Computed values

| Formula | Space group | Case | measured | Method | Remark | Result |
|---|---|---|---|---|---|---|
| Ruddlesden-Popper Ba2ZrO4 | I4/mmm | - | volume = 17.16 Å³/atom (diffraction) | r2SCAN | - | volume per atom 16.9 Å³/atom |
| Ce3 Np2 O10 | No. 166 | - | - | Slack's formula on r2SCAN's elastic constants | - | lattice thermal conductivity estimated with the Slack equation at 300 K 4.4 W m⁻¹ K⁻¹ |
| CoMnS2 | Pmc21 | - | - | r2SCAN+rVV10 | - | theoretical bandgap 0.25 eV |
| TlCr5Te8 | C2/m | - | - | r2SCAN+rVV10 | - | theoretical bandgap 0.00 eV |
| Ba1 Ga1 H1 Si1 | No. 186 | - | - | r2SCAN | - | magnetization M 0.00 μB per atom |
| Cu1 P3 Rb2 S9 | No. 9 | - | - | r2SCAN | - | volume per atom 29.9 Å³/atom |
| Hg13 Li2 Mn2 O3 | No. 10 | - | - | r2SCAN | - | volume per atom 21.0 Å³/atom |
| F6 K1 Nb1 | No. 132 | - | - | PBE | - | theoretical bandgap 5.49 eV |
| Mg4 Ni6 P1 Si1 | No. 166 | - | - | PBEsol, fully quasi-harmonic | - | average linear CTE at 300 K from full quasi-harmonic PBEsol calculations 13.0 ×10⁻⁶ K⁻¹ |
| Ga6 Hg3 S11 | No. 1 | - | - | r2SCAN | - | ρ<sub>calc</sub> 4.85 g/cm3; energy above the lowest-energy combination of other phases 44 meV atom⁻¹; atomization energy per atom 3.18 eV/atom |
| Cl4 Co1 Ni1 | No. 74 | - | - | r2SCAN+U | - | ρ<sub>calc</sub> 3.43 g/cm3; energy above the lowest-energy combination of other phases 9 meV atom⁻¹ |
| P1 Si1 V1 | No. 12 | - | - | r2SCAN | - | incompressibility 139 GPa |
| Pb1 Pd2 Rb1 | No. 166 | - | - | r2SCAN | - | theoretical bandgap 0.00 eV |
| Ba1 O6 Sr1 Zr2 | No. 44 | - | - | r2SCAN | - | ρ<sub>calc</sub> 5.80 g/cm3; energy above the lowest-energy combination of other phases 13 meV atom⁻¹; atomization energy per atom 6.81 eV/atom |
| Cu1 Fe1 O5 P1 | No. 62 | - | volume = 10.77 Å³/atom (diffraction) | r2SCANh | - | volume per atom 10.8 Å³/atom |
| Sc2GaAl | Cmcm | - | - | r2SCAN | - | E<sub>form</sub> -0.57 eV/atom |
| rhombohedral CrCl3 | R-3 | - | saturation moment per atom = 0.75 μB (rhombohedral low-temperature phase, in a saturating field, 2 K, magnetization) | r2SCAN+U | the magnetic order is undecided | magnetization M 0.75 μB per atom |
| Mg1 Nd1 Zn2 | No. 225 | - | - | PBE | 4f levels left out | theoretical bandgap 0.00 eV |
| F6 Li1 Np1 | No. 225 | - | - | r2SCAN | - | ρ<sub>calc</sub> 4.37 g/cm3; energy above the lowest-energy combination of other phases -4 meV atom⁻¹; atomization energy per atom 4.90 eV/atom |
| Co1 Fe1 Li1 O3 | No. 12 | gap: HSE06, wavelength: 589, thickness: 500 | - | r2SCAN+U with independent particles and HSE06's gap, at long wavelengths | - | zero-frequency IPA refractive index n(0) 2.20; static birefringence Δn (IPA) 0.073 |
| Au1 Rb1 S2 | No. 47 | - | - | r2SCAN | - | magnetization M 0.00 μB per atom |
| Cr2 O6 Ti1 | No. 136 | - | - | PBE | - | ρ<sub>calc</sub> 4.59 g/cm3; energy above the lowest-energy combination of other phases 52 meV atom⁻¹; atomization energy per atom 5.82 eV/atom; D(E<sub>F</sub>) 0.37 per eV per atom |
| Cd3 Mg1 Na1 P3 | No. 166 | - | - | r2SCAN | - | ρ<sub>calc</sub> 4.42 g/cm3; energy above the lowest-energy combination of other phases 1 meV atom⁻¹; atomization energy per atom 2.43 eV/atom |
| EuSO4 | P21/m | - | - | r2SCAN+rVV10 | - | highest magnetic moment on any atom 6.78 μB; μ_0M_s 1.08 T; energetic preference for ferromagnetism over the lowest-lying alternative ordering 1 meV per magnetic atom |
| K2 Ni1 O3 | No. 74 | - | - | G0W0 with the Bethe-Salpeter equation (from r2SCAN) | - | lowest direct exciton energy (G0W0+BSE) 1.54 eV; lowest singlet exciton binding energy based on G0W0 quasiparticle energies 1.70 eV |
| avogadrite (KBF4) | Pnma | - | - | r2SCAN | - | magnetization M 0.00 μB per atom |
| PtSBr2 | P-4m2 | - | - | PBE | - | ρ<sub>calc</sub> 4.45 g/cm3; energy above the lowest-energy combination of other phases -8 meV atom⁻¹; atomization energy per atom 3.15 eV/atom; D(E<sub>F</sub>) 0.23 per eV per atom |
| Ba2LuNbO6 | Fm-3m | - | - | DD-RSH-CAM with spin-orbit coupling | - | theoretical DD-RSH-CAM minimum direct gap minus fundamental gap 0.00 eV |
| Mn1 O6 Pt2 Zn1 | No. 65 | - | - | r2SCAN | - | volume per atom 10.9 Å³/atom |
| As1 F6 In1 | No. 166 | - | - | r2SCAN | - | E<sub>form</sub> -2.26 eV/atom |
| LiNdS2 | Cm | - | - | HSE06 | 4f levels left out | theoretical bandgap 0.93 eV |
| Be2 Cs1 K1 O3 | No. 12 | - | - | HSE06 | - | theoretical direct band gap 3.76 eV |